{"compound": "Sr(Ru0.25As0.75)2O6", "space_group": "P-31m, No. 162", "system": "statistically disordered mixed crystal", "method": "hybrid DFT (HSE06)", "computed band gap [eV]": 2.36}
{"compound": "Zn0.75Mg0.25GeO3", "space_group": "R-3, No. 148", "system": "statistically disordered mixed crystal", "method": "hybrid DFT (HSE06)", "computed band gap [eV]": 4.70}
{"compound": "Hf0.481Ti0.519Se2", "space_group": "P-3m1, No. 164", "system": "statistically disordered mixed crystal", "method": "hybrid DFT (HSE06)", "computed band gap [eV]": 0.55}
{"compound": "Cd0.625Mg0.375GeAs2", "space_group": "I-42d", "system": "random alloy", "method": "hybrid DFT (HSE06)", "computed band gap [eV]": 0.91}
{"compound": "ReBr3", "space_group": "R-3m", "method": "r2SCAN+rVV10", "computed band gap [eV]": 1.00}
{"compound": "mercury(II) iodide nitrate", "space_group": "Pnma, No. 62", "method": "r2SCAN+rVV10", "computed band gap [eV]": 2.74}
{"compound": "Ca(Lu0.75Al0.25)2O4", "space_group": "Pnma, No. 62", "system": "statistically disordered mixed crystal", "method": "hybrid DFT (HSE06)", "computed band gap [eV]": 5.44}
{"compound": "(Y0.75In0.25)2O3", "space_group": "Ia-3, No. 206", "system": "statistically disordered mixed crystal", "method": "hybrid DFT (HSE06)", "computed band gap [eV]": 4.49, "experiment": "Y1.5In0.5O3 (alloy, Ia-3): band gap = 4.7 eV (film, UV-vis transmission)"}
{"compound": "Ca2Ge0.125Si0.875O4", "space_group": "Pnma", "system": "random alloy", "method": "hybrid DFT (HSE06)", "computed band gap [eV]": 5.84}
{"compound": "Sr2.238Ca0.762SnO", "space_group": "Pm-3m", "system": "random alloy", "method": "hybrid DFT (HSE06)", "computed band gap [eV]": 0.21}
{"compound": "MgVAlO4", "space_group": "I41/amd, No. 141", "system": "statistically disordered mixed crystal", "method": "hybrid DFT (HSE06)", "computed band gap [eV]": 2.89}
{"compound": "ZnTeS (S content 11.1%)", "space_group": "F-43m, No. 216", "system": "statistically disordered mixed crystal", "method": "hybrid DFT (HSE06)", "computed band gap [eV]": 2.19}
{"compound": "Zn0.375Mg0.625V2O4", "space_group": "I41/a, No. 88", "system": "statistically disordered mixed crystal", "method": "hybrid DFT (HSE06)", "computed band gap [eV]": 2.79}
{"compound": "MnP-type NiSi", "space_group": "Pnma", "method": "DFT (r2SCAN)", "computed band gap [eV]": 0.00, "experiment": "band gap = 0 eV (metallic, no gap)"}
{"compound": "Gd0.875Ca0.125TiO3", "space_group": "Pnma, No. 62", "system": "statistically disordered mixed crystal", "method": "hybrid DFT (HSE06)", "computed band gap [eV]": 1.44}
{"compound": "Cu0.125Ag0.875AlS2", "space_group": "I-42d", "system": "random alloy", "method": "hybrid DFT (HSE06)", "computed band gap [eV]": 2.99}